Simulation summary

WLuSr2O6 in C2/m, +4.5% shear strain between [100] and [010] by r2SCAN (remark: without LO-TO splitting) → ω_max(Γ) 810 1/cm
AuPt2 in P-3m1 by r²SCAN-L → formation enthalpy 0.03 eV atom⁻¹
Ga3CuSc2 in P3m1, on the lattice of Sc2AuGa3 by WC → average DOS within approximately ±0.2 eV of the Fermi level 0.244 states/eV per atom
GeCl3 in R-3, on the lattice of SiCl3 by r²SCAN+D3(BJ) → calculated VBM–CBM gap 3.96 eV
AuRbH2 in R-3m by HSE06 → calculated minimum direct energy gap 4.313 eV
AlB2N2P in I-4m2, +3% uniaxial strain along [001] by WC → calculated minimum direct energy gap 1.221 eV
ScYGe2O7 in C2 by MACE-MPA-0 (machine-learned potential) (remark: without LO-TO splitting) → ω_max(Γ) 827 1/cm
Ga2Al2In3SbAs6 in Cm by r2SCAN → average electron effective mass 0.05 m_0
InAsO3 in R3m by MACE-MPA-0 (machine-learned potential) → frequency of the lowest Γ-point optical mode (negative values denote imaginary frequencies) 122.3 1/cm
h-Al2Ti by r²SCAN-L → volume 15.6 Å³/atom; vs experiment: volume = 16.09 Å³/atom (diffraction)
Al2CuCo in Pmc21 by optB88-vdW → formation enthalpy -0.33 eV atom⁻¹
GaNaSe2 in I4/mcm by PBEsol → c33 103.6 GPa, c44 13.16 GPa, highest Γ-point phonon frequency of the simulation cell 276.5 1/cm, Poisson's ratio (Voigt–Reuss–Hill average) 0.294
CdBa4Te5 in I4/mmm by HSE06 → formation enthalpy -1.64 eV atom⁻¹
ordered Hf0.5Ti0.5MoN2 in P2/m by rMS-RPBEl (remark: doubtful: it includes the strain energy of another functional's geometry) → formation enthalpy -0.78 eV atom⁻¹
GaAlNAs in Pmc21 by r2SCAN → formation enthalpy -0.58 eV atom⁻¹
In2Cu in P4/mmm by r2SCAN → frequency of the lowest Γ-point optical mode (negative values denote imaginary frequencies) 67.61 1/cm